Compound	Space group	System	Theory	Remark	Calculated energy gap [eV]	observed
Sn2Pb13Si	P3m1	-	r2SCAN	-	0.00	-
VKCs₂I₆	Fm-3m, cubic	-	AM05	-	0.00	-
ZnSe	R3m, rhombohedral	-	r2SCAN	-	1.90	ZnSe (F-43m): band gap 2.82 eV
C₂I₄O₂Pt₂	C2/c, monoclinic	-	HSE06+D3(BJ)	-	2.63	-
Mo₂PtSe₂Te₄	P-6m2, hexagonal	(0001) biaxial strain, ε = -2%	rev-vdW-DF2	-	0.00	-
Ta5Ru	Cmmm	+4.5% shear strain between [010] and [100]	HSE06	-	0.00	-
GaRu₂W	P4/mmm, tetragonal	-	HSE06	-	0.00	-
GaInK₂Te₄	I-4, tetragonal	I-4 chemical order, 100% hetero-pairs	AM05	-	1.38	-
Dy₂O₃	P-3m1, trigonal	-	HSE06	doubtful	5.15	Dy2O3 (Ia-3): band gap 5.0 eV
C₂₈H₁₅N₅	P-1, triclinic	-	SCC-DFTB+LJ (tight binding)	-	0.22	-
Pt₄Ru₅	I4/mmm, tetragonal	uniaxial strain ε = +1% along [110]	HSE06	-	0.00	-
PdNiK₄S₄	C2/m, monoclinic	(001) biaxial strain, ε = -2.4%	HSE06	-	2.22	-
LiLa2RuO6	C2/m	-3.6% biaxial strain in the (001) plane	PBEsol	doubtful: the gap is so narrow that the bands may be crossed or inverted	0.05	-
chalcopyrite ZnGeAs₂	-	uniaxial strain ε = +0.8% along [100]	PBEsol	doubtful: the gap is so narrow that the bands may be crossed or inverted	0.11	unstrained ZnGeAs2 (I-42d): band gap 1.15 eV
CoPtSi4	P4/mmm	-	LAK	-	0.00	-
Y₂TeS	R3m, rhombohedral	-	HSE06	-	0.00	-
Zn₂Be₂TeS₃	Cm, monoclinic	-	PBEsol	-	1.25	-
La₂CaO₄	Fd-3m, cubic	-	HSE06	-	5.32	-
Ni₃PO₇	R3m, rhombohedral	-	optB88-vdW	not the ground state; doubtful	0.00	-
CH₃PbNO	Pnma, orthorhombic	-	r2SCAN+D3(BJ)	-	3.80	-
Ag2CdGeTe4	I-42m	-1.5% uniaxial strain along [100]	r2SCAN	doubtful: the gap is so narrow that the bands may be crossed or inverted	0.03	-
NiRu₃W₂	Cm, monoclinic	(100) biaxial strain, ε = -2.4%	r2SCAN	-	0.00	-
Ta₂ScLuO₈	P2, monoclinic	-	PBEsol	-	4.06	-
Cd5HgSSe5	P3m1	-	HSE06	-	1.20	-
Ta₃B₂	P4/mbm, tetragonal	(110) biaxial strain, ε = -4.5%	SG4	-	0.00	-
TaLiTe₂	P6₃/mmc, hexagonal	-	GW (G₀W₀@PBE)	-	0.82	-
SnPb₂SrTe₃S	Pm, monoclinic	uniaxial strain ε = -1% along [100]	B3LYP	-	1.52	-
Hf2C	P-3m1	on the lattice of Ta2C	vdW-DF3-opt2	-	0.00	-
hexagonal diamond Si	P63/mmc	+1.5% shear strain between [11-20] and [0001]	HSE06	-	0.94	unstrained Si (4-layer polytype, P63/mmc): band gap 1.2 eV (optical transmission)
Zr4WC4	I4/m	-	HSE06	-	0.00	-
SnSr₂Ba₂S₅	P1, triclinic	-	vdW-DF2	-	1.87	-
alpha-cristobalite SiO₂	P4₁2₁2, tetragonal	-	HSE06	-	7.42	SiO2 (amorphous, fused silica): band gap 9.0 eV (298 K)